Calculated properties

- LaCuSb2O7Cl (space group P4/mmm), at 3 GPa: DFT-PBEsol spin polarization P close to the Fermi level -20.56 %, maximum spin magnetic moment on a single atom 0.570 μ_B
- RbMnSb (space group P4/nmm): PBEsol+U+SOC maximum spin magnetic moment on a single atom 4.370 μ_B, maximum absolute site-resolved orbital moment m_orb 0.024 μ_B; vs measured: ordered moment = 4.22 μB (powder, for Mn, 9.9 K, neutron diffraction)